Q: What does r²SCAN give for Ag₃Ga₂ (C2/m, no. 12)?
A: The volume is 18.1 Å³ per atom.

Q: What does HSE12 give for Sc₃Zr₃VBi₂ (P-62m, no. 189)?
A: The volume is 22.6 Å³ per atom.

Task: estimate the r²SCAN+D3(BJ) result for IrSeF (P3m1).
Answer: volume 16.5 Å³ per atom

Task: estimate the HSEsol result for HfTa (Pm-3m, no. 221).
Answer: volume 19.5 Å³ per atom

Task: estimate the r²SCAN result for MgSc₂Ni (P4/mmm, no. 123).
Answer: volume 19.7 Å³ per atom

Q: What does PET-OMat-S (machine-learned potential) give for Cu2InSn (Pmmn) (started as P21/m)?
A: The volume is 19.2 Å³ per atom.

Q: What does GGA-PBEsol give for Cd₄MnS₄Se (I-4, no. 82) (spins antiparallel between neighbouring (101) planes)?
A: The volume is 24.3 Å³ per atom.

Task: estimate the r²SCAN result for zircon-type ScVO₄.
Answer: volume 11.8 Å³ per atom
In experiments on it, the volume is 11.79 Å³/atom (296 K, diffraction).

Task: estimate the LDA result for MnCoB2 (Pmc21) (at 8 GPa) (remark: doubtful).
Answer: volume 7.3 Å³ per atom

Task: estimate the PET-MAD-S 1.6 (machine-learned potential) result for Sc₂CuAgO₄ (C2/m, no. 12) (at 4.5 GPa).
Answer: volume 12.8 Å³ per atom

Task: estimate the r²SCAN result for CuAu2In2 (P-3m1).
Answer: volume 19.7 Å³ per atom

Task: estimate the HSE result for infinite-layer LaNiO₂ (at 5 GPa).
Answer: volume 12.8 Å³ per atom

Q: What does r²SCAN give for BaSrAu₃Pb₄As (Pmm2, no. 25)?
A: The volume is 28.7 Å³ per atom.

Q: What does HSE give for Zn₃SnPb₂As₃Sb₃ (Cm, no. 8)?
A: The volume is 29.3 Å³ per atom.

Task: estimate the HSE result for NaZn₄As₃ (P4/mmm, no. 123).
Answer: volume 21.1 Å³ per atom
When NaZn4As3 (R-3m) is measured, the volume is 20.61 Å³/atom (200 K, diffraction).

Q: What does GGA-PBEsol give for BaSrTaNbO₆ (F-43m, no. 216)?
A: The volume is 13.3 Å³ per atom.

Q: What does HSE give for Li₂PbCrO₄ (I-42m, no. 121)?
A: The volume is 12.1 Å³ per atom.

Task: estimate the r²SCAN+rVV10 result for InBiSe₂ (R3m, no. 160) (+0.5% [1-100] uniaxial strain).
Answer: volume 29.3 Å³ per atom

Task: estimate the HISS result for MnAl₂PbO₆ (R3, no. 146) (remark: not the ground state).
Answer: volume 10.2 Å³ per atom

Task: estimate the r²SCAN result for MgLi2TiS4 (I-42m).
Answer: volume 21.4 Å³ per atom

Task: estimate the SevenNet-0 (machine-learned potential) result for PuGa (I4/mmm, no. 139) (+1.5% [110] uniaxial strain) (remark: doubtful).
Answer: volume 22.8 Å³ per atom

Task: estimate the HSE result for Ta₆MoW₄Cu (Imm2, no. 44).
Answer: volume 16.5 Å³ per atom

Task: estimate the LDA result for Mg₄Sn₃ (Immm, no. 71) (at 1 GPa).
Answer: volume 22.4 Å³ per atom

Q: What does CHGNet 0.3.0+D3(BJ) (machine-learned potential) give for C₃H₃N₃S₃ (P-1, no. 2) (at 1 GPa)?
A: The volume is 11.3 Å³ per atom.
In experiments on C3H3N3S3 (P-1) at ambient pressure, the volume is 13.54 Å³/atom (173 K, diffraction).

Task: estimate the PET-MAD-S 1.6 (machine-learned potential) result for CaAuBi (P6₃mc, no. 186) (+1.5% equibiaxial strain in (0001)).
Answer: volume 26.7 Å³ per atom
Experiment gives unstrained CaAuBi (F-43m) a volume of 26.80 Å³/atom (diffraction).

Q: What does r²SCAN give for gurimite (Ba₃V₂O₈) (-1% [1-100] uniaxial strain)?
A: The volume is 15.8 Å³ per atom.
Experiment gives unstrained Ba3V2O8 (R-3m) a volume of 15.88 Å³/atom (diffraction).

Task: estimate the HSE result for Ba₂Y₂O₅ (P4/mmm, no. 123).
Answer: volume 17.9 Å³ per atom

Task: estimate the HSEsol result for Gd₂Ag₂In (P4/mbm, no. 127).
Answer: volume 23.9 Å³ per atom

Task: estimate the PET-OMat-S (machine-learned potential) result for In₆P₄AsSb (P3m1, no. 156) (at 1.5 GPa).
Answer: volume 27.7 Å³ per atom

Task: estimate the GGA-PBEsol result for Pb₂ZnSeTe₂ (I4/mmm, no. 139).
Answer: volume 29.6 Å³ per atom

Q: What does GGA-PBEsol give for La₃Pd₄Cd₄ (Immm, no. 71)?
A: The volume is 22.3 Å³ per atom.

Task: estimate the AM05 result for Co₃CuInSb (P3m1, no. 156).
Answer: volume 13.2 Å³ per atom